PuLi2Rb2O4 [C2/m]
functional: r2SCAN
volume per atom: 15.1 Å³/atom

In2BaSe4 [Fddd]
functional: HSE06
calculated smallest valence-to-conduction band separation at the same k-point: 2.67 eV
calculated Eg (with SOC): 2.54 eV
measured: band gap 2.62 eV (single crystal, 11 K, optical energy gap)

K4ReO5 [I4]
functional: r2SCAN
300 K effective density of valence-band states NV: 5.5e+20 cm⁻³
energy separation to the next valence band of the same spin: 2.48 eV
energy offset to the valence-band maximum of the other spin channel: 2.27 eV

Fe2TlI8 [C2/m]
functional: r2SCAN+U+rVV10
distance between the nearest iron and iodine atoms: 2.52 Å
distance between the nearest thallium and iodine atoms: 3.13 Å

calcium metavanadate (CaV2O6) [P-31m]
functional: r2SCAN
calculated bandgap energy: 2.03 eV

Au3Dy3Sb4 [I-43d]
functional: r2SCAN
average Dy Bader charge: 1.71 e
average Au Bader charge: -1.17 e
average Sb Bader charge: -0.41 e

Au2Mg3Sr [P6/mmm]
functional: r2SCAN
remark: metallic, and in good metals electrons carry most of the heat
B/G ratio: 2.37
longitudinal wave velocity: 3.62 km s⁻¹
transverse sound velocity: 1.88 km s⁻¹
average elastic wave velocity vm: 2.11 km s⁻¹
Debye temperature (ΘD): 220 K
theoretical minimum κL: 0.51 W/(m K)

In3SnS6 [P21/m]
functional: HSE06
calculated Eg (with SOC): 0.00 eV